DFT results

## MgCO₃ (space group No. 155)
DFT (r2SCAN) results
average volume per atom: 9.7 Å^3/atom
experiment: MgCO3 (R-3c): volume = 9.31 Å³/atom (297 K, diffraction)

## SeO2 (space group Ama2)
DFT (r2SCAN) results
average volume per atom: 14.8 Å^3/atom
experiment: SeO2 (P42/mbc): volume = 14.65 Å³/atom (173 K, diffraction)

## Sr2RuH6 (space group Fm-3m)
r²SCAN+rVV10 results
average volume per atom: 12.0 Å^3/atom
experiment: volume = 12.19 Å³/atom (diffraction)

## RuAsO4 (space group Cmmm)
DFT (r2SCAN) results
average volume per atom: 10.1 Å^3/atom

## LiPtCu (space group No. 156)
DFT (PBE) results
average volume per atom: 13.8 Å^3/atom

## BaZnTh₂N₄ (space group No. 164)
r²SCAN+rVV10 results
average volume per atom: 18.9 Å^3/atom

## LaNiC₂ (space group No. 9)
DFT (r2SCAN) results
average volume per atom: 13.8 Å^3/atom

## Ga₃PTe₃ (space group No. 20)
DFT (r2SCAN) results
average volume per atom: 27.9 Å^3/atom